Computed values

Within r2SCAN meta-GGA, cubic lanthanum aluminum oxide (Pm-3m) (+2% (001) biaxial strain, out-of-plane dimension fixed) is found to have a theoretical minimum direct band gap of 3.909 eV. As measured, unstrained LaAlO3 (perovskite, R-3c) has a band gap of 5.6 eV.
Within rev-vdW-DF2, Sn2S3O12 (R-3) (-3% (0001) biaxial strain, out-of-plane dimension fixed) (remark: doubtful) is found to have an electron band mass of 1.49 m₀.
Ni2Cu3 (R-3m) (+3% [0001] uniaxial strain) was studied in DFT (PBEsol) (remark: doubtful), where its magnetization M equals 0.00 μB per atom.
Within DFT (PBEsol), LaBiFe2O6 (P4/mmm) is found to have a ΔEf of -1.84 eV atom⁻¹.
Within CHGNet 0.3.0 (machine-learned potential), a two-dimensional structure of Bi2SeTe2 (remark: without LO-TO splitting) is found to have a highest phonon wavenumber at q = 0 (without LO–TO splitting) of 110 cm⁻¹.
zinc telluride (ZnTe) was studied in DFT (PBEsol) (remark: doubtful), where its static k value equals 11.5. Experiment gives it a static permittivity of 9.7 (zincblende, 300 K).
Within DFT (PBE), Sr2TiSnO6 (I4/m) (+1% uniaxial strain along [110]) is found to have an average volume per atom of 13.0 A^3/atom.
Within r2SCAN meta-GGA, HfNb2N3 (P2/m) (P = 15 GPa) is found to have an average volume per atom of 10.5 A^3/atom.
BaSrZr2O6 (Imm2) (P = 8 GPa) was studied in DFT-LDA, where its theoretical bandgap equals 3.53 eV.
Within DFT (PBEsol), BaPbTi2O6 (P4/mmm) (-0.75% isotropic strain within the (001) plane) is found to have a lattice constant a of 3.922 Å, a unit cell dimension c of 7.936 Å, a crystallographic density Dx of 7.296 g/cc, a mean nearest-neighbour (NN) spacing of 2.127 Å, a minimum first-shell distance around Ti of 1.956 Å and a longest Ti bond length in the first coordination shell of 2.012 Å.
Within r2SCAN meta-GGA, Ge7C (Pmn2_1) is found to have a theoretical bandgap of 0.00 eV.
ZnHfTa2O8 (P2) was studied in DFT (PBE), where its ΔEf equals -2.80 eV atom⁻¹.
Within DFT (PBE), Sr2ZrSnO6 (P4/mbm) is found to have an electron band mass of 0.37 m₀.
MoSeTe (P-6m2) (-3% isotropic strain within the (0001) plane) was studied in r2SCAN+D3(BJ), where its average volume per atom equals 21.8 A^3/atom.
Within DFT (PBE), Li2MnNbO4 (Imma) (+0.75% isotropic strain within the (010) plane) is found to have a magnetization M of 0.59 μB per atom.
Within DFT (PBE), ordered PbGe0.5Si0.5 (R3m) is found to have an elastic stiffness coefficient c33 of 76.57 GPa and an elastic stiffness coefficient c44 of 20.04 GPa.
Zn3SSe2 (P3m1) was studied in PET-MAD-S 1.6+D3(BJ) (machine-learned potential), where its average volume per atom equals 21.3 A^3/atom.
CuBiTe2 (P3m1) was studied in DFT (PBE), where its average volume per atom equals 34.4 A^3/atom.
Within SevenNet-0 (machine-learned potential), La3NbO7 (Cmmm) is found to have a Hill-averaged shear modulus GH of 62.26 GPa, a Young's modulus E in the Hill approximation of 161.7 GPa, a ν_VRH of 0.298, a vL (polycrystal) of 6.017 km/s, a transverse elastic wave velocity in the polycrystal of 3.225 km/s and a Debye temperature ΘD from the average sound velocity of 428.4 K. Experiment gives La3NbO7 (Pnma) a Poisson's ratio of 0.267 (polycrystal, 97.3% dense, ultrasonic pulse-echo).
Pb3Se2Te (C2/m) (+2% (001) biaxial strain, out-of-plane dimension fixed) was studied in DFT-LDA, where its theoretical bandgap equals 0.20 eV.
Within PET-OMAD-S (machine-learned potential), TiTaAl4 (Amm2) (+1% isotropic strain within the (010) plane) is found to have an average volume per atom of 15.8 A^3/atom.
ZrSi2O6 (C2) was studied in DFT (PBE), where its hole eff. mass (directional harmonic avg.) equals 3.630 m₀.
NbWMo2S8 (P3m1) (-0.75% uniaxial strain along [1-100]) was studied in PBE+D3(BJ) (remark: doubtful), where its D(E) averaged from about 0.4 eV below to about 0.4 eV above EF equals 0.187 states/eV per atom.
Within r2SCAN meta-GGA, magnesium sulphide (MgS) (P3m1) is found to have a static k value of 6.3. Experiment gives MgS (rock salt, Fm-3m) a static permittivity of 11.